formula  symmetry  system  method  theoretical band gap [eV]  experiment
Na2ZnGeS3Te  Cm  -  HSE  1.76  -
GeS2  P21/c  on the lattice of SiS2  r2SCAN+D3(BJ)  2.47  unstrained GeS2 (amorphous): optical gap 3.2 eV (298 K, approximate)
TiTa₂VC₂  Pm, monoclinic  -  HSE  0.00  -
In₃PAs₂  P6₃mc, hexagonal  -  HSEsol  0.58  In3PAs2 (alloy, F-43m): band gap 0.7 eV (0 K, transmission edge and photoluminescence)
BaCuZnSn  R3m, rhombohedral  -  r²SCAN  0.00  -
CaLa  P-6m2, hexagonal  -  MN15-L  0.00  -
KN3  R-3m  -  DD-PBE0  7.77  -
CuAlSnS₄  I-4, tetragonal  -  BLYP  1.25  -